Volume: calculated and measured

KPb2P5O15 (Pc): measured: 14.07 Å³/atom (296 K, diffraction) | calculated: DFT-r2SCAN 14.02 Å³/atom
Sm3NbO4S3 (Pna21): measured: 16.56 Å³/atom (diffraction) | calculated: DFT-r2SCAN 16.73 Å³/atom
CsNaS (P4/nmm): measured: 30.43 Å³/atom (diffraction) | calculated: DFT-PBEsol 29.3 Å³/atom; DFT-PBE 31.11 Å³/atom; AM05 30.31 Å³/atom; DFT-r2SCAN 30.28 Å³/atom; DFT-HSE06 30.45 Å³/atom
C4H16CoN11O3 (C2/c): measured: 8.48 Å³/atom (153 K, diffraction) | calculated: r2SCAN+rVV10 8.19 Å³/atom